First-principles data

| formula | symmetry | system | theory | remark | volume [Å³ per atom] | measured |
|---|---|---|---|---|---|---|
| Ag₂HgSnS₄ | I4̄2m, No. 121 | - | optB86b-vdW | - | 24.7 | - |
| Sr₂PdPtSn₆ | Amm2, No. 38 | - | r2SCAN | - | 26.3 | - |
| LuAlO3 | Imma | - | HSE06 | - | 9.9 | - |
| Y₂In₂S | R3̄m, No. 166 | (0001) biaxial strain, ε = +2% | HSE06 | - | 27.1 | - |
| YRh₃Al₂ | P6/mmm, No. 191 | - | LDA | - | 16.1 | - |
| Y2Au2S3O | Pm | - | r2SCAN | doubtful: it relaxed to a cell whose proportions differ from the given one's by over 8% | 22.5 | - |
| Ag | R3̄m, No. 166 | - | HSE06 | - | 17.7 | Ag (Fm-3m): volume 17.05 Å³/atom (293 K, diffraction) |
| Rb2In2PbSn | P4mm | - | BLYP | - | 41.5 | - |
| Cd₃Zn₂SeSTe₃ | Cm, No. 8 | - | r2SCAN | - | 28.9 | - |
| Rb6OTe2 | P-3m1 | - | SevenNet-l3i5 (machine-learned potential) | - | 38.5 | - |
| MgZn₂S₃ | Pmn2₁, No. 31 | - | r2SCAN | - | 20.6 | - |
| NiCu₃Mg₂ | P3̄m1, No. 164 | - | PBEsol | - | 13.5 | - |
| Hf₂MoPd | P4/mmm, No. 123 | - | TM | - | 17.8 | - |
| ScZrAl | P4/nmm, No. 129 | - | PBEsol | - | 20.3 | - |
| KCu₂NbS₄ | Ama2, No. 40 | - | r2SCAN+SOC | - | 23.6 | - |
| AlCl₃ | R3̄, No. 148 | - | r2SCAN+rVV10 | - | 21.8 | AlCl3 (C2/m): volume 22.09 Å³/atom (diffraction) |
| Zr₂Mo₃Cr | R3̄m, No. 166 | - | r2SCAN | - | 17.4 | - |
| Sc₆CuAuIn₄ | I4/mmm, No. 139 | (001) biaxial strain, ε = +3% | r2SCAN+D3(BJ)-ATM | - | 21.0 | - |
| HfSnSe₃Te | P3m1, No. 156 | - | optB88-vdW | - | 28.2 | - |
| ZrZn₂Si | P4/mmm, No. 123 | - | vdW-DF2 | - | 17.7 | - |
| YMoN3 | Cmcm | - | AM05 | - | 13.2 | - |
| TiPt₂Se₄Te₂ | P3̄m1, No. 164 | - | r2SCAN+rVV10 | - | 23.1 | - |
| Hf₃Co₃Ni₃In₂Ga | Imm2, No. 44 | - | PBEsol | - | 14.3 | - |
| Al₂BPAs₂ | P3m1, No. 156 | (0001) biaxial strain, ε = +1% | r2SCAN | - | 19.4 | - |
| MgSn3S2Se2 | R-3m | - | PET-OMAD-S (machine-learned potential) | - | 23.4 | - |
| PtRh₄Ti₅ | P4/mmm, No. 123 | - | optB88-vdW | - | 15.1 | - |
| Br₃F | Cmc2₁, No. 36 | - | PBEsol+D3 | - | 25.3 | - |
| K4SeTe | R-3m | - | r2SCAN+D3(BJ) | - | 40.1 | - |
| Al₄P₂AsSb | R3m, No. 160 | - | r2SCAN | - | 23.2 | - |
| Ni₂PbO₄ | Fd3̄m, No. 227 | - | PBEsol | doubtful | 11.6 | - |
| AuCu₃Hg₄ | P4/mmm, No. 123 | - | r2SCAN | - | 17.1 | - |
| YAuSe₂ | C2/m, No. 12 | - | r2SCAN | - | 30.3 | - |